ScIr3Al2 (P4/mmm); r²SCAN; V/N: 14.4 Å^3/atom
wolframite InTaO4 (P2/c); r²SCAN+SOC; V/N: 12.1 Å^3/atom; vs experiment: volume = 11.98 Å³/atom (diffraction)
Cs3Ag2Cl2Br3 (I4/mmm), +2% strain applied along the [110] axis; GGA-PBEsol; V/N: 35.9 Å^3/atom
Ca2CdSbBi (Cmc21); r²SCAN+D4; V/N: 30.1 Å^3/atom
Na3InI2Cl4 (P-1); PET-OMAD-S+D3(BJ) (machine-learned potential); V/N: 27.4 Å^3/atom
Sn5Ge2Si3 (R3m), at 2 GPa; r²SCAN; V/N: 27.0 Å^3/atom
RbSrBiBr6 (P312); optPBE-vdW; V/N: 41.4 Å^3/atom
Ca2PdNiZn (Imm2), at 20 GPa; vdW-DF-cx; V/N: 16.2 Å^3/atom
HfZr2Co3Zn3In3 (Imm2); HSE; V/N: 16.0 Å^3/atom
Sc2HfCu (P4/mmm); HSE12s+SOC; V/N: 20.7 Å^3/atom
Ba2Cu3S5 (Cmmm); r²SCAN; V/N: 24.0 Å^3/atom
β-ZrSi (Cmcm), +1% biaxial strain in the (010) plane; GGA-PBEsol; V/N: 17.5 Å^3/atom; vs experiment: unstrained ZrSi (Cmcm): volume = 17.49 Å³/atom (diffraction)